orthorhombic Th2FeN3 (Immm, No. 71); r2SCAN meta-GGA; density ρ: 11.06 g/cm3; mean NN distance: 2.136 Å; lattice constant a: 3.581 Å; length of lattice vector b: 3.692 Å; lattice parameter c: 12.76 Å; average distance from the Fe site to its 4 nearest neighbors: 1.984 Å
CoSi (Pnma); DFT (PBE); density ρ: 6.194 g/cm3; mean NN distance: 2.282 Å; lattice constant a: 5.331 Å; length of lattice vector b: 2.919 Å; lattice parameter c: 5.997 Å; average distance from the Co site to its 10 nearest neighbors: 2.501 Å [measured: CoSi (P213): density 6.57 g/cm³]
tetragonal InSc4Al2N7 (I4mm, No. 107); DFT (PBE); density ρ: 4.801 g/cm3; mean NN distance: 2.119 Å; lattice constant a: 3.163 Å; lattice parameter c: 30.88 Å; average distance from the In site to its 6 nearest neighbors: 2.258 Å
2H-gallium(III) antimonide, input geometry: Cmc2_1, No. 36; DFT (PBEsol); density ρ: 5.574 g/cm3; mean NN distance: 2.643 Å; lattice constant a: 4.308 Å; lattice parameter c: 7.098 Å; shortest Ga–X distance (X any atom): 2.643 Å [measured: GaSb (F-43m): density 5.62 g/cm³ (298 K)]
orthorhombic antimony selenide bromide (SbSeBr) (Pnma, No. 62); PBE+D3(BJ); density ρ: 5.514 g/cm3; mean NN distance: 2.763 Å; lattice constant a: 8.271 Å; length of lattice vector b: 3.997 Å; lattice parameter c: 10.23 Å; average distance from the Se site to its 3 nearest neighbors: 2.739 Å [measured: density 5.57 g/cm³ (298 K, X-ray); SbSeBr (Pnma): a = 8.321, b = 4.017, c = 10.23 Å (film, X-ray diffraction, on the paper's own axes)]
cubic Ba2TiSnO6 (Fm-3m, No. 225); DFT (PBEsol); density ρ: 6.706 g/cm3; mean NN distance: 2.165 Å; lattice constant a: 8.104 Å; average distance from the Ba site to its 12 nearest neighbors: 2.865 Å
rhombohedral AlBAs2 (R3m, No. 160); DFT (PBEsol); density ρ: 4.286 g/cm3; mean NN distance: 2.180 Å; lattice constant a: 3.678 Å; lattice parameter c: 18.62 Å; average first-shell bond length around the As site: 2.239 Å
tetragonal MnCoGa2 (P4/mmm, No. 123); DFT (PBEsol); density ρ: 8.691 g/cm3; mean NN distance: 2.487 Å; lattice constant a: 2.759 Å; lattice parameter c: 6.358 Å; average distance from the Co site to its 8 nearest neighbors: 2.457 Å